When GaAlN2 (space group No. 31) is calculated with HSE06@PBE, the calculated E_g^dir is 4.282 eV.
We ran r2SCAN+D3(BJ)-ATM on Ba3Hf2Te7 (space group No. 139) and found that its calculated electronic band gap is 0.00 eV.
We ran PBEsol on PdNi2 (space group No. 139) and found that its minimum optical phonon frequency ω_min at the Γ point (imaginary modes negative) is 153.3 1/cm.
When DyFePt4 (space group No. 187) is calculated with PET-OMat-S (machine-learned potential), the Hill shear modulus is 53.56 GPa, the Young's modulus E in the Hill approximation is 144.8 GPa, the C11 is 233.9 GPa, the C12 is 116.3 GPa, the C13 is 117.9 GPa and the C33 is 303.4 GPa.
We ran PET-MAD-S 1.6 (machine-learned potential) on WMoO6 (space group No. 4) (remark: doubtful: this method may have relaxed the cell to another structure than the given one) and found that its Hill shear modulus is 42.13 GPa, its Young's modulus E in the Hill approximation is 105.1 GPa, its Poisson's ratio (Hill) is 0.248, its polycrystalline longitudinal sound velocity is 4.695 km/s, its speed of sound (shear waves, polycrystal) is 2.719 km/s and its θ_D from elastic constants is 375.6 K.
When Na2Ca2AsSb (space group P4mm) is calculated with PBE, the cell parameter a is 5.124 Å, the unit-cell parameter c is 7.525 Å, the mass density is 2.713 g cm⁻³ and the mean nearest-neighbour distance is 2.977 Å.
We ran PBE on GaB2As3 (space group No. 44) (-0.5% biaxial strain in the (001) plane) and found that its minimum optical phonon frequency ω_min at the Γ point (imaginary modes negative) is 96.86 1/cm.
We ran PBEsol on FeAl (space group Pm-3m) (+2% biaxial strain in the (001) plane) and found that its net spin moment is 0.38 Bohr magnetons per atom.
When FeSi-type RuSi (-3% uniaxial strain along [111]) is calculated with HSE06@PBE (remark: doubtful: the step to a band edge, which was taken from another method's bands, may not hold here), the calculated electronic band gap is 0.25 eV. In the lab, unstrained RuSi (P213) shows a band gap of 0.31 eV (activated resistivity).
When 4H-Ag (started as P63/mmc) is calculated with PBE, the mass density is 10.04 g cm⁻³, the mean nearest-neighbour distance is 2.919 Å, the cell parameter a is 2.919 Å, the unit-cell parameter c is 9.669 Å and the min. NN distance for Ag is 2.919 Å. Experiment gives it a = 2.886, c = 10 Å (diffraction). Experiment gives Ag (cubic, Fm-3m) a density of 10.49 g/cm³.
We ran GW (G₀W₀@PBE) on ScTaO4 (space group Cmmm) (-3.6% biaxial strain in the (001) plane) and found that its calculated electronic band gap is 4.11 eV.
When ZrSnSi2O8 (space group No. 71) (-4.5% biaxial strain in the (001) plane, other dimensions held) is calculated with HSE06@PBE, the calculated E_g^dir is 5.550 eV.
We ran PBEsol on In4AlGaAs4Sb2 (space group No. 156) (-0.8% uniaxial strain along [1-100]) and found that its volume per atom is 28.4 Å³ per atom.
When Sc2PI3 (space group No. 123) is calculated with MACE-MPA-0 (machine-learned potential), the incompressibility is 40 GPa.
We ran PET-MAD-S 1.6 (machine-learned potential) on Ag2NiSn (space group No. 216) (-0.5% uniaxial strain along [001]) and found that its volume per atom is 16.4 Å³ per atom.
When cubic ScPb2TaO6 (space group No. 225) is calculated with mBJ, the calculated E_g^dir is 3.673 eV.
When Co3Ir2Si10 (space group No. 166) (-0.8% biaxial strain in the (010) plane) is calculated with PET-OMat-S (machine-learned potential), the volume per atom is 13.9 Å³ per atom.
We ran PBE+D3(BJ) on GaBNSb (space group No. 187) and found that its incompressibility is 63 GPa.
We ran HSE06+D3(BJ) on 2H-CuGaO2 (space group No. 194) and found that its calculated electronic band gap is 2.22 eV. Experiment gives CuGaO2 (phase not stated) an optical gap of 3.6 eV (direct absorption edge, at F and L points).
When Sr2HfPbO6 (space group No. 225) is calculated with SevenNet-0 (machine-learned potential), the Hill shear modulus is 44.03 GPa, the Young's modulus E in the Hill approximation is 119.0 GPa, the C11 is 255.5 GPa, the C12 is 72.67 GPa and the C44 is 25.70 GPa.
When a two-dimensional crystal of WS2 is calculated with PBE0@PBE, the E_vac − E_CBM is 3.33 eV.
When Ga2Al2NP3 (space group Pm) (+4.5% shear strain between [010] and [001]) is calculated with PET-OMAD-S (machine-learned potential), the elastic strain energy is 5.678 meV/atom and the shearing stress is 2.228 GPa.
We ran PET-OMat-S (machine-learned potential) on NaLiNb2O6 (space group R3) (+1.5% biaxial strain in the (11-20) plane) and found that its volume per atom is 12.8 Å³ per atom.
When TiSeTe (space group No. 164) is calculated with LDA, the DOS within ~0.2 eV of E_F is 0.553 states/eV per atom.
When MnAuSb (space group No. 129) is calculated with LDA, the formation energy from the elements is 0.34 eV/atom.
We ran HSE06@PBE on MgSn5O6 (space group No. 99) (-1.2% biaxial strain in the (001) plane) and found that its calculated E_g^dir is 2.078 eV.
When NiAu (space group No. 12) is calculated with PBE, the volume per atom is 14.3 Å³ per atom.
When NiCuAl2 (space group No. 10) (-0.5% biaxial strain in the (001) plane) is calculated with PBE, the DOS within ~0.2 eV of E_F is 0.356 states/eV per atom and the mean Fermi speed is 6.760 10⁵ m/s.
When BaCdAsF (space group No. 129) is calculated with PBEsol, the volume per atom is 22.6 Å³ per atom.
We ran PBE on cubic RbPbI3 and found that its electron band mass is 0.15 mₑ.
When NiAs-type MnSe (space group No. 194) (-2% biaxial strain in the (0001) plane) is calculated with PBEsol, the calculated electronic band gap is 0.00 eV. Experiment gives unstrained MnSe (NaCl type, Fm-3m) a band gap of 2.5 eV.
When MoSiC2 (space group No. 115) is calculated with SevenNet-0 (machine-learned potential) (remark: without LO-TO splitting), the highest optical phonon frequency at Γ is 685 1/cm.